Calculated properties

HSE06 run on strontium copper tin selenide (SrCu2SnSe4) (No. 82) finished: calculated band gap = 0.86 eV
HSEsol run on Cu8Be15Ga8AlTe32 (No. 81) finished: formation energy = -0.42 eV per atom
r2SCAN with the RPA's correction run on Sr3(AsO4)2 (R-3m), neutral O vacancy finished: energy of a vacancy of the most electronegative element with the RPA's correction = 3.14 eV
r2SCAN run on barium indium nitride (Ba3InN) (No. 221) finished: largest atomic moment = 0.65 μB, magnetisation = 0.00 T, size of the spin polarisation at Fermi level = 0.00 %, lead of parallel spins over the best other order = -15 meV per magnetic atom
r2SCAN+rVV10 run on AgCuHgSiS4 (No. 82), (001) facet finished: surface energy = 0.48 J/m²
r2SCAN run on NaCaAsO4 (Pnma) finished: volume = 14.2 Å³ per atom; vs experiment: volume = 14.32 Å³/atom (173 K, diffraction)
r2SCAN run on Co3Os (Fm-3m) finished: formation energy = 0.22 eV per atom
r2SCAN+rVV10 run on tungsten indium aluminum antimonide (WIn3Al8Sb12) (No. 1) finished: formation energy = -0.05 eV per atom
the study of doping limits (r2SCAN+rVV10, against HSE06's band edges) run on lithium gallium sulfide (LiGaS2) (No. 33) finished: n-type doping limit below the conduction-band bottom = 0.90 eV, p-type doping limit above the valence-band top = 0.71 eV, higher doping limit = 0.90 eV
r2SCAN+rVV10 run on TlInTe (P3m1) finished: formation energy = -0.28 eV per atom
r2SCAN+rVV10 run on HfZrAu2Ga2 intermetallic (No. 187) finished: density = 12.26 g/cm³, energy above competing phases = -8 meV/atom, cohesive energy = 5.04 eV/atom, states at Fermi level = 0.29 per eV per atom
r2SCAN run on Er3Sb2Se (No. 71), (010) facet finished: surface energy = 0.60 J/m²